Compound  Space group  System  Functional  Remark  Result  experimental value
Hg4ZnSeTe4  R3m  (11-20) surface, 6.7 Å film  PET-OMat-S (machine-learned potential)  -  surface energy γ 0.13 J m-2  -
(112̄0) trigonal CSi₃ surface  #156  8.4 Å film  optB88-vdW  -  E_vac − E_CBM 4.56 eV  -
TiSiGe  P2/c  (001) surface, 6.0 Å film  DFT-PBEsol  -  calculated Eg 0.00 eV  -
tetragonal RhCuAl₄  #97  -  DFT-r2SCAN  doubtful  DOS near EF (about ±0.2 eV) 0.350 states/eV per atom  -
monoclinic Hf₃Si₃P₈  #5  neutral P-site vacancy (site 4 of 4), 28-atom cell, from the pure elements  DFT-PBEsol  -  defect formation enthalpy ΔHf 1.28 eV  -
orthorhombic ScTaO₄ (scandium tantalate)  #65  neutral O-site vacancy (next to 1 Sc and 2 Ta), under -1.6% of biaxial strain in the (001) plane ({001} on the underlying tetragonal axes), 24-atom cell, from the pure elements  DFT-PBEsol  -  defect formation enthalpy ΔHf 6.39 eV  -
LaScAlGaO6  R3  -  MACE-MPA-0 (machine-learned potential)  -  Debye characteristic temperature from elastic data 577.3 K  -
NaBi  -  (110) film, about 12 Å thick ({100} on the underlying cubic axes)  DFT (LDA)  -  WF 3.76 eV  -
open-framework silicon (Si24)  #63  (001) facet, 6.3 Å film, hydrogen-capped  DFT-HSE06  -  calculated Eg 1.36 eV  bulk Si (Si24, Cmcm): band gap 1.35 eV (quasi-direct)
calcite (calcium carbonate)  -  neutral C-site vacancy, 40-atom cell, from the pure elements  DFT-r2SCAN  -  defect formation enthalpy ΔHf 10.18 eV  -
rhombohedral SbGaSe₂Te  #160  freestanding sheet, 1 layer  PBE+D3(BJ)  -  cleavage energy 0.47 J m-2  -
tetragonal MnFePdNi  #99  -  DFT-PBEsol  -  longitudinal acoustic velocity (polycrystalline average) 5.521 km s⁻¹; transverse wave speed cT in a polycrystalline solid 2.893 km s⁻¹; Debye characteristic temperature from elastic data 415.4 K  -
orthorhombic MoO₃ (molybdic oxide)  #63  -  PET-OMAD-S (machine-learned potential)  -  atomic volume 14.1 Å³ per atom  MoO3 (Pnma): volume 12.69 Å³/atom (diffraction)
(010) marcasite-type ruthenium ditelluride surface  #58  16.0 Å film  DFT-PBE  doubtful: the gap is so narrow that the bands may be crossed or inverted  calculated Eg (direct) 0.221 eV  -
zinc-blende Sn₀.₅Ge₀.₅  -  substitutional Ga impurity at the Sn site, 1 in 16  SevenNet-0 (machine-learned potential)  -  substitution energy -0.20 eV  -
Pt2Mo-type VNi2  Immm  -  DFT-PBE  -  cell length a 2.532 angstrom; b-axis lattice constant 3.564 angstrom; c lattice constant 7.613 angstrom; mass density 8.136 g/cm³; mean distance to the closest neighbouring atom 2.524 angstrom; smallest interatomic separation 2.521 angstrom  a = 2.559, b = 3.549, c = 7.641 Å (diffraction, on the paper's own axes)
rhombohedral Ga₄Al₃PAs₆  #160  -  DFT-PBEsol  -  calculated largest spacing between adjacent energy levels near the Fermi level 0.762 eV; calculated energy gap between occupied and unoccupied states 0.762 eV  -
trigonal Pt₂STe₂Se  #156  substitutional I impurity at the S site, 1 in 4  DFT (LDA)  doubtful: it includes the strain energy of another functional's geometry  substitution energy 0.62 eV  -
Ga3Al2As4Sb  Cm  -  DFT-HSE06  -  calculated largest spacing between adjacent energy levels near the Fermi level 0.447 eV; calculated energy gap between occupied and unoccupied states 0.447 eV  -
tetragonal K₂TaSbO₆  #123  substitutional N impurity at the O site (next to 1 Sb and 1 Ta), 16.7% N  DFT-HSE06  -  calculated largest spacing between adjacent energy levels near the Fermi level 0.625 eV; net magnetic moment of the simulation cell (spin only) 1 Bohr magnetons; largest single-site spin moment (m_max) 0.606 Bohr magnetons  -
monoclinic In₄Ga₃As₇  #8  substitutional Fe impurity at the Ga site (site 3 of 3), 1 in 9  DFT-PBEsol  doubtful: the moment doesn't fit the electron count, so bands are partly filled on this k-mesh  net magnetic moment of the simulation cell (spin only) 3.222 Bohr magnetons; largest single-site spin moment (m_max) 2.702 Bohr magnetons  -
YSc3InN5  Imm2  -  PET-OMAD-S (machine-learned potential)  without LO-TO splitting  highest phonon wavenumber at q = 0 (without LO–TO splitting) 614 cm-1  -
ZnAl2O4 spinel  Fd-3m  neutral Al-on-Zn antisite, 28-atom cell, from the pure elements  DFT-r2SCAN  -  defect formation enthalpy ΔHf 0.09 eV  -
(112̄0) trigonal ordered ZnS₀.₇₅Se₀.₂₅ surface  #156  7.6 Å film  HSE06@PBE  -  E_vac − E_CBM 3.02 eV  -
(110) tetragonal Cs₂NiO₂ surface  #139  9.2 Å film  DFT-PBEsol  -  mean distance to the closest neighbouring atom 2.203 angstrom; slab thickness between the outermost nuclei 6.118 angstrom; smallest interatomic separation 1.684 angstrom  -
(010) monoclinic Ta₂Nb₂CN₃ surface  #12  6.0 Å film  DFT-PBE  doubtful: it includes the strain energy of another functional's geometry  surface energy γ 2.77 J m-2  -
AgCu2Cl3  I-4m2  (100) surface, 5.7 Å film  PET-OMAD-S (machine-learned potential)  -  surface energy γ 0.04 J m-2  -
NbBi  I41md  (110) surface, 6.8 Å film  DFT-PBE  -  mean distance to the closest neighbouring atom 2.758 angstrom; slab thickness between the outermost nuclei 5.586 angstrom; smallest interatomic separation 2.513 angstrom  -
orthorhombic ordered Si₀.₅Ge₀.₅  #38  -  DFT-HSE06  -  calculated Eg 1.05 eV  Si0.5Ge0.5 (alloy, amorphous): optical gap 1.45 eV (film, hydrogenated a-Si,Ge:H, about 50 at.% Ge, glow discharge, Tauc plot)
KRbHfCl6  F-43m  -  SevenNet-0 (machine-learned potential)  -  B0 10 GPa  -
(112̄0) trigonal Ga₂AlN₃ surface  #156  6.3 Å film  DFT (LDA)  -  E_vac − E_CBM 4.05 eV  -
orthorhombic EuPtAl₂Ga  #42  -  PBEsol+U  -  DOS near EF (about ±0.4 eV) 0.456 states/eV per atom; spin polarisation of the electronic states near the Fermi level 9.84 %; largest single-site spin moment (m_max) 6.693 Bohr magnetons  -